Computed values

We ran r2SCAN+U on BaVO(H2PO4)(PO4)·H2O [P21/c] and found that its magnetic moment at the V site is 0.72 μ_B. When V2Ru3 [I4/mmm, no. 139] is calculated with r²SCAN (remark: metallic, and in good metals electrons carry most of the heat), the bulk-to-shear modulus ratio is 2.41, the compressional wave velocity is 6.38 km/s, the transverse wave speed c_T is 3.30 km/s, the average elastic wave velocity v_m is 3.69 km/s, the T_Debye is 461 K and the κ_L,min is 1.3 W/(m K). When Rb6I3BrCl2 [C2/m, no. 12] is calculated with r2SCAN+rVV10, the occupation n_3p per Cl atom is 5.8 and the chlorine 3p band centre (filled states only, valence band top at zero) is -1.49 eV. When Y6RhSb2 [P-62m] is calculated with r2SCAN+rVV10, the resistivity–mean free path product along the worst axis is 65.1 ×10⁻¹⁶ Ω m² and the current spin polarization is 42 %. When AgAu4Zn5 [P4/mmm, no. 123] is calculated with r²SCAN, the shear modulus is 22.4 GPa, the elastic modulus (E) is 63.6 GPa, the Poisson's ratio ν is 0.42, the density ρ is 13 g/cm^3, the incompressibility K is 130 GPa and the elastic anisotropy (universal index) is 13. We ran r2SCAN+U on Ba2InPuO6 [I4/m, no. 87] and found that its Bader volume averaged over Ba sites is 23.2 Å3, its Bader volume averaged over In sites is 11.3 Å3, its Bader volume averaged over Pu sites is 14.1 Å3 and its Bader volume averaged over O sites is 14.0 Å3. When Pb3Zr2TiO9 [Cm, no. 8] is calculated with r²SCAN, the b-axis hole effective mass is 0.55 m_e, the hole eff. mass (4° from bc-plane normal) is 0.58 m_e and the hole mass 4° off the c-axis is 1.4 m_e. We ran r²SCAN on VWCoIr [Pmmm, no. 47] and found that its V 3d partial density of states at the Fermi level per eV per V atom is 1.02, its W 5d partial density of states at the Fermi level per eV per W atom is 0.66, its Co 3d partial density of states at the Fermi level per eV per Co atom is 0.66 and its Ir 5d partial density of states at the Fermi level per eV per Ir atom is 0.38. When Li2NiSnO4 [I-4m2, no. 119] is calculated with r2SCAN+U, the first-neighbor distance r(Sn–O) is 2.02 Å, the first-neighbor distance r(Li–O) is 2.09 Å and the first-neighbor distance r(Ni–O) is 2.09 Å. When Ba2BiIrO6 [Fm-3m, no. 225] is calculated with r²SCAN, the bare intraband plasma frequency ħω_p is 0.87 eV, the energy of the lowest-lying plasmon is 0.72 eV, the spectral width of the transmission window above the plasmon is 1.58 eV, the opaque-surface solar absorptance α_sol is 77 %, the visible light transmission (VLT) through a 10 nm film is 75 % and the absorptive part ε_2 of the interband dielectric function averaged from 800 to 2500 nm is 0.69. When K2BaPbBi2 [Pmc21, no. 26] is calculated with r2SCAN+rVV10, the a-axis hole effective mass is 0.28 m_e, the hole effective mass along [001] is 0.51 m_e and the b-axis hole effective mass is 0.89 m_e. When AgAl [P-6m2] is calculated with r²SCAN, the average volume per atom is 16 Å^3/atom. When AgAl (R-3m) is measured, the volume is 17.18 Å³/atom (diffraction). When Y2MgCrO6 [P-1, no. 2] is calculated with r2SCAN+U, the elastic stiffness constant C44 is 81.8 GPa, the elastic stiffness constant C55 is 91.7 GPa, the elastic stiffness constant C66 is 98.0 GPa, the elastic stiffness constant C14 is -12.1 GPa, the elastic stiffness constant C15 is 20.3 GPa and the elastic stiffness constant C16 is -17.9 GPa. When SrCaY2Se4 [P2/m] is calculated with r2SCAN+rVV10, the shear modulus is 41.8 GPa, the elastic modulus (E) is 104 GPa, the Poisson's ratio ν is 0.24, the density ρ is 5.06 g/cm^3, the incompressibility K is 66.8 GPa and the elastic anisotropy (universal index) is 1.3. We ran r2SCAN+rVV10 on NaAm3I8 [R-3m, no. 166] and found that its Bader volume averaged over Na sites is 10.0 Å3, its Bader volume averaged over Am sites is 24.0 Å3 and its Bader volume averaged over I sites is 51.6 Å3. When DyP5 [P21/m, no. 11] is calculated with HSE (remark: 4f levels left out), the theoretical energy band gap is 0.7 eV. When CaLa2CrO6 [P-1, no. 2] is calculated with r2SCAN+U, the average net Bader charge per Ca atom is 1.53 e, the average net Bader charge per La atom is 2.13 e, the average net Bader charge per Cr atom is 2.09 e and the average net Bader charge per O atom is -1.31 e. We ran r²SCAN on LaFe9Al4 [I4/mcm, no. 140] and found that its total magnetic moment per atom is 1.5 μB/atom. We ran r2SCAN+U on K2VF5·H2O [C2/c] and found that its occupation n_3p per K atom is 6.0, its potassium 3p band centre (filled states only, valence band top at zero) is -12.60 eV, its occupation n_3d per V atom is 3.0, its vanadium 3d band centre (filled states only, valence band top at zero) is -2.37 eV, its occupation n_2p per O atom is 5.1 and its oxygen 2p band centre (filled states only, valence band top at zero) is -5.83 eV. We ran r²SCAN on the 193Ir Mössbauer spectrum of Sc8IrIn2 [Immm] and found that its isomeric shift of iridium referred to Ir metal is 2.30 mm/s. We ran r2SCAN+rVV10 shifted to the HSE06 gap on Rb2BiNpSe4 [P2/m, no. 10] and found that its theoretical optical absorption onset relative to E_g is 0.60 eV, its photon energy at which the direct absorption coefficient reaches 10 μm⁻¹ is 3.02 eV, its 589 nm absorption coefficient due to k-conserving transitions is 0.14 per μm and its ideal solar conversion efficiency of a 0.5 micron thick PV cell without phonon-assisted absorption is 12.0 %. When YTa2Co9 [R-3m, no. 166] is calculated with r²SCAN, the Fermi-level density of states g(E_F) in the presence of SOC is 1.13 per eV per atom and the cohesive energy with SOC is 5.13 eV atom⁻¹. When LaCo6Si4 [P-6m2, no. 187] is calculated with r²SCAN, the electric field gradient (EFG) V_zz at lanthanum nuclei is -4.14 ×10²¹ V/m², the (V_xx − V_yy)/V_zz at the La site is 0.00, the magnitude of the La quadrupole coupling constant is 20.6 MHz and the position of the highest-frequency peak in the lanthanum NQR spectrum is 4.42 MHz. When SrYAgSe2S [Cmcm, no. 63] is calculated with r²SCAN, the pressure derivative of the band gap is -39.5 meV/GPa, the theoretical bandgap volume deformation potential α_V is 2.10 eV, the theoretical derivative of the smallest direct gap with respect to ln V is 0.72 eV and the incompressibility K is 53.2 GPa. When Ca5Sn3Br16 [Cm] is calculated with r2SCAN+rVV10, the Bader volume averaged over Ca sites is 13.8 Å3, the Bader volume averaged over Sn sites is 23.4 Å3 and the Bader volume averaged over Br sites is 41.2 Å3. We ran r²SCAN on Fe5Sn [Cmmm, no. 65] and found that its Fe 3d partial density of states at the Fermi level per eV per Fe atom is 0.67, its Sn 5s partial density of states at the Fermi level per eV per Sn atom is 0.043 and its Sn 5p partial density of states at the Fermi level per eV per Sn atom is 0.25. When Ti2AuAl3 [P63/mmc, no. 194] is calculated with r²SCAN, the volume-normalized absorption cross section of a small nanosphere in water (400–700 nm) is 16 μm²/μm³ and the volume-normalized absorption cross section of a small nanosphere in water (700–1350 nm) is 5.2 μm²/μm³. We ran r²SCAN on LaHf2Sn [Cmcm, no. 63] and found that its average net Bader charge per La atom is 1.28 e and its average net Bader charge per Sn atom is -1.90 e. We ran r2SCAN+rVV10 on Ca5SnTe6 [C2/m, no. 12] and found that its elastic stiffness constant C11 is 75.6 GPa, its elastic stiffness constant C12 is 21.5 GPa, its elastic stiffness constant C13 is 29.9 GPa, its elastic stiffness constant C22 is 75.6 GPa, its elastic stiffness constant C23 is 30.0 GPa and its elastic stiffness constant C33 is 67.1 GPa. When CsK2Sb [Fm-3m] is calculated with GW (G₀W₀@r2SCAN), the theoretical energy band gap is 2.2 eV. As measured, it has a band gap of 1.0 eV (cubic, p-type photocathode). We ran r²SCAN on V4Ir5Ga [P4/mmm, no. 123] and found that its elastic stiffness constant C11 is 510 GPa, its elastic stiffness constant C12 is 92.6 GPa, its elastic stiffness constant C13 is 201 GPa, its elastic stiffness constant C33 is 406 GPa, its elastic stiffness constant C44 is 148 GPa and its elastic stiffness constant C66 is 84.4 GPa. We ran HSE on RbMnIBr2 [P21/m, no. 11] and found that its theoretical energy band gap is 4.6 eV.